Highest zone-center phonon (calculated without LO-TO splitting), by material and method

C40 CrSi2 (P6222). Calculations give 486.1 cm⁻¹ with LDA, 465.9 cm⁻¹ with PBE and 511.1 cm⁻¹ with HSE06. In the lab it is 456 cm⁻¹ (the highest Raman-active mode, at 295 K, by Raman spectroscopy, on a single crystal).

rutile RuO2. Calculations give 796 cm⁻¹ with PBE0, 679.4 cm⁻¹ with PBE and 710.6 cm⁻¹ with r2SCAN. Experiment gives 715 cm⁻¹ (rutile, B2g, highest of Raman-active modes only, Raman scattering) and 716 cm⁻¹ (rutile, single crystal, B2g, highest of Raman-active modes only, Raman scattering).

vacancy-ordered double perovskite Cs2WCl6. Calculations give 341.3 cm⁻¹ with PBEsol and 335 cm⁻¹ with r2SCAN+U+rVV10. Experiment gives 345 cm⁻¹ (powder, Raman).

tetragonal CsPb2Br5 (I4/mcm). Calculations give 147 cm⁻¹ with r2SCAN+rVV10. In the lab it is 152 cm⁻¹ (body-centered tetragonal, single crystal, 80 K, polarized Raman).

LiNO3 (R-3c). Calculations give 1367 cm⁻¹ with PBE, 1407 cm⁻¹ with r2SCAN+rVV10 and 1410 cm⁻¹ with PBEsol. Measurements give 1385 cm⁻¹ (single crystal, polarized Raman spectroscopy).

Mg2GeO4 (Fd-3m). Calculations give 771 cm⁻¹ with r2SCAN, 743.9 cm⁻¹ with PBEsol and 783 cm⁻¹ with HSE06. Experiment gives 777 cm⁻¹ (powder, Raman).

zircon-type YVO4. Calculations give 940 cm⁻¹ with PBE0, 899.7 cm⁻¹ with PBEsol and 914 cm⁻¹ with r2SCAN. Measurements give 891.1 cm⁻¹ (Raman) and 891 cm⁻¹ (powder, FT-Raman).

KCd(CO3)F (P-6c2). Calculations give 1441 cm⁻¹ with r2SCAN. Measurements give 1432 cm⁻¹ (the peak of a broad band, by infrared spectroscopy, on a powder in KBr).